Computed values

[DD-RSH-CAM] Cu2I4Zn (I-42m): calculated widest gap near the Fermi level = 4.220 eV, calculated gap between filled and empty levels = 4.220 eV [expt.: Cu2I4Zn (I-42m): band gap = 3.1 eV (film, optical absorption)]
[HSE06] Al2Ga6N7P (P3m1), neutral nitrogen vacancy defect (Vac_N) (site 4 of 7), cell size N_atoms = 48: density of states within about 0.4 eV of the Fermi level = 0.071 states/eV per atom
[r²SCAN] Mo8TaW2(110) slab (C2/m), film 8.3 angstroms in thickness: density of states within about 0.2 eV of the Fermi level = 0.846 states/eV per atom
[r²SCAN] Cd3HgSe2Te2 (Cmm2), S substituting for Te, 1 in 8: lattice constant a = 8.934 Å, lattice constant b = 8.935 Å, lattice constant c = 6.294 Å, mean distance from the doped site to its 4 nearest neighbours = 2.577 Å, change in volume per atom = -2.051 %
[LDA] AlCu2Ni (Cm), neutral copper antisite on the nickel site (Cu_Ni), 36 atoms per supercell, pure elements as reference (remark: doubtful: it includes the strain energy of another functional's geometry): formation energy = 0.2 eV
[PBEsol] AuCaGeZn2 (I4mm): density of states within about 0.4 eV of the Fermi level = 0.334 states/eV per atom
[BEEF-vdW] Zr3Ir2PdAl3 (P-62m), (10-10) surface, 18.5 Å film: calculated band gap = 0.0 eV
[r2SCAN+D4+SOC] ordered Mg0.25Cd0.75S0.25Te0.75 (P3m1): calculated smallest direct gap = 1.071 eV
[optB88-vdW] BGa2LaRu2 (P4/mmm), tin incorporated on the gallium sublattice (Sn_Ga), 1/8 substitution (remark: doubtful: it includes the strain energy of another functional's geometry): substitution energy = 0.8 eV
[PBEsol] AuGaZr(110) slab (Pnma), film 5.2 angstroms in thickness: calculated band gap = 0.0 eV
[r2SCAN+rVV10] ordered In0.5Ga0.5P0.5As0.5 (P2), cadmium incorporated on the indium sublattice (Cd_In) (site 1 of 2), 1/6 substitution (remark: doubtful: it includes the strain energy of another functional's geometry): substitution energy = 1.1 eV
[r2SCAN+D3(BJ)-ATM] ordered Mg0.125Hg0.25Zn0.625S (P3m1), neutral mercury vacancy defect (Vac_Hg) (site 1 of 2), 48 atoms per supercell, pure elements as reference: formation energy = 2.4 eV
[TPSSh] Pd2S4U (C2/c), neutral palladium vacancy defect (Vac_Pd), cell size N_atoms = 28: net spin moment of the cell = 6 μB, largest spin moment on one atom = 1.962 μB
[rVV10] Mo2S8TiV (P3m1): density of states within about 0.4 eV of the Fermi level = 0.255 states/eV per atom, spin polarisation near the Fermi level = -19.75 %, largest spin moment on one atom = 0.816 μB
[PET-OMat-S (machine-learned potential)] ordered Ge0.875Si0.125 (P21/m), neutral silicon vacancy defect (Vac_Si), Ge-rich limit, 64-atom supercell: formation energy = 2.4 eV
[vdW-DF-cx] ordered W0.75Mo0.25S0.25Se1.75 (Pm), neutral tungsten vacancy defect (Vac_W) (site 2 of 3), 24 atoms per supercell, pure elements as reference (remark: doubtful: it includes the strain energy of another functional's geometry): formation energy = 4.7 eV
[HSE06] Ti6W3Co2Ni (Cmmm) (remark: doubtful: the cells may be in different spin or electronic states, so their differences needn't come from the stated change): volume = 14 Å³ per atom
[HSE06] orthorhombic LaO4Ta: calculated widest gap near the Fermi level = 4.929 eV, calculated gap between filled and empty levels = 4.929 eV
[PBEsol] Y2HfAs3 (C2/m): density of states within about 0.4 eV of the Fermi level = 0.282 states/eV per atom
[LDA] Co (Fm-3m), substitutional indium (In_Co), 1/27 substitution (remark: doubtful: it includes the strain energy of another functional's geometry): substitution energy = 0.6 eV
[HSE06] ordered GaP0.8Sb0.2(100) slab (I-4), film 17.6 angstroms in thickness: calculated band gap = 1.8 eV
[HISS] ordered Sn0.8Ge0.2Te(11-20) slab (R-3m), film 8.8 angstroms in thickness (remark: doubtful): calculated smallest direct gap = 1.021 eV
[HSE06] Na2CdSiSe4 (I-4), V substituting for Si, 1 in 4: calculated widest gap near the Fermi level = 1.908 eV, calculated gap between filled and empty levels = 1.908 eV, net spin moment of the cell = 1 μB, largest spin moment on one atom = 1.143 μB
[optB88-vdW] Ba2Ga2SrZn2(11-20) slab (R-3m), film 6.7 angstroms in thickness (remark: doubtful): work function = 2.9 eV
[PBEsol] Pd3Ni4 (R3m): lattice constant a = 2.625 Å, lattice constant c = 43.69 Å
[PBEsol] Al4AuBa2In3 (P-4m2), silicon incorporated on the indium sublattice (Si_In) (4-fold site), 16.7% Si doping: lattice constant a = 4.627 Å, lattice constant c = 11.30 Å, mean distance from the doped site to its 4 nearest neighbours = 2.563 Å, change in volume per atom = -2.259 %
[rVV10] TaMoS2Te2 (Pm), sheet, 2 layers: cleavage energy = 0.5 J/m²
[PBEsol] AlO6Sc3 (R-3), phosphorus incorporated on the oxygen sublattice (P_O) (site 2 of 2), 1/24 substitution: net spin moment of the cell = 1 μB, largest spin moment on one atom = 0.408 μB
[r²SCAN] As2CsNaPt (Cmcm): hole mass (harmonic mean over directions) = 0.555 m_e
[PET-OMAD-S (machine-learned potential)] WMoGe2 (P-6m2): lowest optical phonon at the zone centre (negative if imaginary) = 162.1 cm⁻¹
[r²SCAN] AsGa2N (Cm), neutral gallium vacancy defect (Vac_Ga) (next to 2 N), cell size N_atoms = 32: density of states within about 0.4 eV of the Fermi level = 0.137 states/eV per atom
[HSE06] PdPtSi (P4/nmm), neutral palladium vacancy defect (Vac_Pd), 24 atoms per supercell, pure elements as reference (remark: doubtful: it includes the strain energy of another functional's geometry): formation energy = 2.0 eV